Q: What does SevenNet-0 (machine-learned potential) give for GaIn2La3Rh2 (Amm2)?
A: The G_VRH is 13.89 GPa, the VRH-averaged elastic modulus E is 38.81 GPa, the maximum phonon frequency at Γ (simulation cell) is 128.8 1/cm, the mixing energy relative to La3Rh2In3 and La3Rh2Ga3 in the P-62m structure is 2.195 meV/atom, the Voigt-Reuss-Hill Poisson ratio ν_VRH is 0.397 and the speed of sound (longitudinal, polycrystalline) is 3.293 km s⁻¹.

Q: What does r²SCAN give for F on the O site (FO) (site 2 of 3) in HfO6PbSr2 (P2_1/c) (1 in 24)?
A: The calculated largest spacing between adjacent energy levels near the Fermi level is 1.915 eV and the calculated HOMO-LUMO gap is 0.000 eV.

Task: estimate the HSE result for a neutral vacant Cd site (VCd) (next to 2 S and 2 Se) in Cd2S5SeZn4 (Cm) (36-atom cell, from the pure elements).
Answer: E_form 3.4 eV

Task: estimate the r²SCAN result for a neutral vacant As site (VAs) (site 6 of 6) in Al7As6P (R3m) (42-atom cell) (remark: doubtful).
Answer: calculated largest spacing between adjacent energy levels near the Fermi level 0.700 eV

Task: estimate the HSE result for the (11-20) facet of AgCuInPd2 (R3m) (8.7 Å film) (remark: doubtful: the cells may differ in a second way, such as a distortion that only some of them made, so their differences needn't come from the stated change).
Answer: work function 4.2 eV

Q: What does HSE give for Cd4ZnS5 (I-4)?
A: The calculated band gap is 2.3 eV.

Q: What does GGA-PBEsol give for BrSbSr2 (R-3m)?
A: The E_form is -1.5 eV/atom.

Q: What does HISS give for Sc4RuZn (P4/mmm)?
A: The calculated HOMO-LUMO gap is 0.000 eV.

Q: What does HSE give for the (110) surface of Ta5W4Mo (P4/mmm) (9.1 Å film)?
A: The work function is 4.9 eV.

Task: estimate the GGA-PBEsol result for Hg on the Zn site (HgZn) (site 1 of 2) in CdS3Zn2 (R3m) (1 in 8).
Answer: substitution energy 1.3 eV

Q: What does SevenNet-l3i5+D3(BJ) (machine-learned potential) give for the (100) facet of KPtRbTe2 (Imm2) (8.0 Å film)?
A: The surface energy σ is 0.7 J/m².

Q: What does GGA-PBEsol give for Pd on the Pt site (PdPt) in Ir3Pt (C2/m) (1 in 9)?
A: The density of states within about 0.4 eV of the Fermi energy is 1.077 states/eV per atom.

Task: estimate the HSE result for tetra-auricupride (AuCu) (remark: doubtful: it includes the strain energy of another functional's geometry).
Answer: E_form -0.1 eV/atom
In the lab, AuCu (P4/mmm) shows a formation enthalpy of -18 kJ/mol (at 320 K, by liquid tin solution calorimetry).

Task: estimate the HSE result for AlCuSTe (Cc).
Answer: calculated lowest direct band-gap energy E_dir 2.503 eV

Task: estimate the HSE result for a slab model of the (11-20) surface of Ge2Pt2Zn (about 9 Å thick (on the ordered crystal's own axes), with Ni for the outermost Pt).
Answer: density of states within about 0.2 eV of the Fermi energy 0.259 states/eV per atom

Q: What does r2SCAN+SOC give for a neutral vacant As site (VAs) (site 2 of 3) in ordered Ga0.5Al0.5As0.5Sb0.5 (P1) (36-atom cell, from the pure elements) (remark: doubtful: it includes the strain energy of another functional's geometry)?
A: The E_form is 4.0 eV.